First-principles data

Task: estimate the GGA-PBEsol result for the (010) surface of orthorhombic FeNiB₂ (Amm2, orthorhombic) (slab thickness = 7.1 Å).
Answer: DOS within ~0.2 eV of E_F 0.590 states/eV per atom, degree of spin polarisation around E_F -23.28 % and maximum local spin moment 1.763 μB

Q: What does r²SCAN give for a neutral cobalt vacancy (site 2 of 2) in rhombohedral TaCo₂ (R-3m, rhombohedral) ((111) biaxial strain ε = +1%, 24-atom cell, Co-rich limit) (remark: doubtful)?
A: The formation enthalpy is 2.32 eV.

Q: What does GGA-PBE give for a neutral Ge vacancy in Ge2N2O (Cmc21) (30-atom cell)?
A: The mean radial shift ⟨Δr⟩ of the defect's first neighbours (negative if inward) is 0.037 Å and the largest atomic shift in the host crystal is 0.236 Å.

Q: What does r²SCAN give for tungsten substituting for titanium in rhombohedral SiTiN₂ (R-3m, rhombohedral) (1-in-7 replacement) (remark: doubtful: it includes the strain energy of another functional's geometry)?
A: The substitution energy E_sub is 3.18 eV.

Q: What does DFT-LDA give for trigonal AgGaO₂ (silver gallium oxide) (P3m1, trigonal)?
A: The frequency of the lowest Γ-point optical mode (negative values denote imaginary frequencies) is 12.34 cm-1.

Task: estimate the GGA-PBEsol result for a neutral In vacancy in InGa3P4 (R3m) (32-atom cell).
Answer: mean radial shift ⟨Δr⟩ of the defect's first neighbours (negative if inward) -0.325 Å and largest atomic shift in the host crystal 0.411 Å

Task: estimate the DFT-LDA result for a nanosheet of rhombohedral FePTe₃ (R-3, rhombohedral) (number of layers: 1) (remark: doubtful).
Answer: work function 4.88 eV

Q: What does HSE06@PBE give for a neutral selenium vacancy (next to 3 In) in a sheet of ordered In₀.₅Ga₀.₅Se (in-plane strain ε_xx = ε_yy = +2%, 36 atoms per cell) (remark: doubtful)?
A: The electron affinity (EA) is 4.08 eV.

Task: estimate the GGA-PBEsol result for the (010) surface of orthorhombic ordered Hf₀.₅Ti₀.₅Si₂ (Amm2, orthorhombic) (slab thickness = 3.6 Å).
Answer: mean nearest-neighbour distance 2.493 Å, extent of the slab's atomic coordinates along the surface normal 3.258 Å and minimum interatomic distance 2.406 Å

Q: What does PBE0@PBE give for a nanosheet of rhombohedral Bi₂Te₃ (bismuth telluride) (R-3m, rhombohedral) (2-layer)?
A: The calculated band gap E_g is 1.34 eV.
As measured, Bi2Te3 (R-3m) has a band gap of 0.5 eV (film, 1 layer, In situ ARPES).

Task: estimate the PET-OMat-S (machine-learned potential) result for TiTaCo6 (P4/mmm).
Answer: V/N 11.7 Å³/atom

Q: What does LDA (VWN) give for the (10-10) surface of hexagonal close-packed zinc (slab thickness = 9.0 Å) (remark: doubtful)?
A: The DOS within ~0.4 eV of E_F is 0.307 states/eV per atom.

Task: estimate the MACE-MPA-0 (machine-learned potential) result for the (11-20) surface of hexagonal AgAuIn₂O₄ (P-6m2, hexagonal) (slab thickness = 8.2 Å).
Answer: E_surf 0.77 J m-2

Task: estimate the GGA-PBEsol result for monoclinic ordered In₀.₄Ga₀.₆P (Cm, monoclinic).
Answer: calculated maximum bandgap in the neighbourhood of the Fermi energy 0.892 eV and calculated E_LUMO − E_HOMO 0.892 eV
Experiment gives In0.4Ga0.6P (alloy, F-43m) a band gap of 1.85 eV (approximate, 30-35 nm film made by In ion implantation into GaP(111) and annealing).

Task: estimate the PBEsol+D3(BJ) result for a neutral arsenic vacancy in trigonal CdAs₂O₆ (cadmium metaarsenate) (P-31m, trigonal) (27-atom cell, μ_i = μ_i(pure element)).
Answer: formation enthalpy 12.24 eV

Task: estimate the revPBE result for the (10-11) surface of PtCu4 (R-3m) (9.1 Å film) (remark: doubtful: it includes the strain energy of another functional's geometry).
Answer: E_surf 1.70 J m-2

Q: What does rev-vdW-DF2 give for a sheet of LiOH (P4/nmm) (1 layer)?
A: The valence band maximum below the vacuum level is 5.26 eV.

Task: estimate the PET-OMat-S (machine-learned potential) result for the (001) surface of NiB (Cmcm) (4.5 Å film).
Answer: E_surf 2.41 J m-2

Task: estimate the GGA-PBEsol result for the (001) surface of orthorhombic PdSi (palladium monosilicide) (Pmmn, orthorhombic) (slab thickness = 15.0 Å).
Answer: work function 4.23 eV

Task: estimate the PBE+D3(BJ) result for the (0001) surface of corundum-type indium oxide (R-3c, rhombohedral) (slab thickness = 7.4 Å).
Answer: calculated band gap E_g 1.50 eV
As measured, bulk In2O3 (corundum type, R-3c) has a band gap of 3.0 eV (approximate).

Task: estimate the GGA-PBE result for the (100) surface of tetragonal K₅Ca₂Bi₃ (I4/mmm, tetragonal) (slab thickness = 11.3 Å).
Answer: valence band maximum below the vacuum level 2.61 eV

Q: What does optB88-vdW give for phosphorus substituting for tellurium (next to 3 Pd) in rhombohedral PdPtTe₂ (R3m, rhombohedral) (1-in-14 replacement)?
A: The DOS within ~0.4 eV of E_F is 0.484 states/eV per atom.

Q: What does GGA-PBEsol give for iodine substituting for selenium (site 1 of 3) in trigonal ordered WSe₁.₅Te₀.₅ (P-3m1, trigonal) (1-in-18 replacement) (remark: doubtful: it includes the strain energy of another functional's geometry)?
A: The substitution energy E_sub is 1.78 eV.

Task: estimate the GGA-PBEsol result for tetragonal TiTaRu₂ (P4/mmm, tetragonal) (remark: doubtful).
Answer: DOS within ~0.4 eV of E_F 0.730 states/eV per atom